Calculated properties

Task: estimate the SevenNet-0 (machine-learned potential) result for orthorhombic PbBaSi2O6 (space group #38) (remark: doubtful: it relaxed to a cell whose proportions differ from the given one's by over 8%).
Answer: volume per atom 15 A^3/atom
In experiments on PbBaSi2O6 (Cmcm), the volume is 15.51 Å³/atom (296 K, diffraction).

Task: estimate the PET-OMat-S (machine-learned potential) result for wurtzite lithium iodide (+2.4% biaxial strain parallel to (0001), zero out-of-plane strain).
Answer: E_strain 3.821 meV per atom and mean in-plane stress (negative in compression) 0.728 GPa

Q: What does r2SCAN give for orthorhombic In2Sc2YN5 (space group #71) (+1.6% isotropic strain within the (001) plane)?
A: The lowest Γ-point phonon frequency excluding acoustic modes (imaginary reported as negative) is 95.79 1/cm, the average high-frequency dielectric constant is 8.872 and the mean long-wavelength refractive index is 2.979.

Task: estimate the PBEsol result for hcp cobalt metal (space group #194) (-1.2% isotropic strain within the (0001) plane).
Answer: density of states within about 0.2 eV of the Fermi energy 0.864 states/eV per atom, spin polarization ratio near the Fermi energy -62.40 %, maximum local spin moment 1.558 Bohr magnetons, E_strain 5.168 meV per atom and mean in-plane stress (negative in compression) -6.532 GPa
Measurements on unstrained Co (P63/mmc) find an ordered moment of 1.71 μB (powder, for Co).

Task: estimate the HSE06@PBE result for cubic ordered Cd0.25Zn0.75Se (space group #215).
Answer: calculated Eg (direct) 2.022 eV
Experimentally, Cd0.25Zn0.75Se (alloy, F-43m) has a band gap of 2.46 eV (film, 15 K, photoluminescence).

Q: What does HSE06@PBE give for monoclinic ordered Hf0.5Zr0.5Cl4 (space group #3) (+3% biaxial strain parallel to (001), zero out-of-plane strain)?
A: The calculated energy gap is 5.3 eV.

Task: estimate the PET-OMat-S+D3(BJ) (machine-learned potential) result for rhombohedral BiSbSeTe2 (space group #160) (+3.6% biaxial strain parallel to (0001), zero out-of-plane strain) (remark: without LO-TO splitting).
Answer: top zone-centre optical mode 156 1/cm

Task: estimate the GW (G0W0@PBE) result for rock-salt AgCl (space group Fm-3m) (at 4 GPa).
Answer: calculated energy gap 2.1 eV
When AgCl (Fm-3m) at ambient pressure is measured, the band gap is 3.0 eV.

Q: What does TPSS give for cubic lead hafnium oxide (space group #221)?
A: The calculated energy gap is 2.5 eV.
When PbHfO3 (perovskite, Pbam) is measured, the band gap is 3.4 eV (optical measurement).

Task: estimate the PBE result for monoclinic ordered YTa0.5Nb0.5O4 (space group #5).
Answer: E_f -3.2 eV atom⁻¹

Task: estimate the PBEsol result for tetragonal GaFe3Mn3Ge (space group #99) (+0.75% isotropic strain within the (001) plane).
Answer: magnetic moment per atom 1.5 μB/atom

Task: estimate the PBEsol result for rhombohedral WTiN2 (space group #166) (external pressure of 1.5 GPa).
Answer: relative volume variation -0.426 %